rock-salt indium(II) telluride, external pressure of 8 GPa | PBE | cell volume per atom 27.4 A^3/atom [experiment: InTe (Fm-3m) at ambient pressure: volume = 29.22 Å³/atom (diffraction)]
HfNb2N3 [I4/mmm] | PW91 | cell volume per atom 11.3 A^3/atom
BHfSiZr [P4/mmm, no. 123] | r2SCAN | cell volume per atom 16.9 A^3/atom
2H-carborundum [P6_3mc, no. 186], (0001) plane strained biaxially by +3% | PBE | cell volume per atom 11.1 A^3/atom [experiment: unstrained SiC (P63mc): volume = 10.34 Å³/atom (diffraction)]